DFT results

compound & space group & system & method & volume per atom [Å3/atom] & experimental value \\
\hline
tetragonal RbLiCl$_2$ & P4/nmm & - & PET-OMat-S (machine-learned potential) & 27 & - \\
monoclinic Fr$_3$Cs$_3$H$_2$Br$_4$ & C2/m & - & GGA-PBEsol & 43 & - \\
In3AlSb4 & P3m1 & - & HSE06 & 34 & - \\
orthorhombic HfRhNiCu & Pmmm & biaxially strained by +0.8% in the (001) plane & r²SCAN & 14 & - \\
trigonal CdO & P3m1 & - & r²SCAN & 16 & CdO (Fm-3m): volume 12.94 Å³/atom (diffraction) \\
rhombohedral CdGaAsS & R3m & biaxially strained by -1% in the (0001) plane & GGA-PBEsol & 23 & - \\
RuAl2 & I4/mmm & -0.75% uniaxial strain along [110] & GGA-PBEsol & 14 & - \\
hexagonal TiAlGe & P$\bar{6}$2m & - & GGA-PBEsol & 16 & - \\
cubic MgTiIr$_2$ & Fm$\bar{3}$m & - & LDA & 14 & - \\
tetragonal Sc$_6$AlN$_7$ & I4/mmm & - & GGA-PBEsol & 11 & - \\
orthorhombic Cd$_3$HgSSeTe$_2$ & Amm2 & - & Stillinger-Weber (force field) & 30 & - \\
RuIrCuAl3 & P2/m & - & SevenNet-0 (machine-learned potential) & 16 & - \\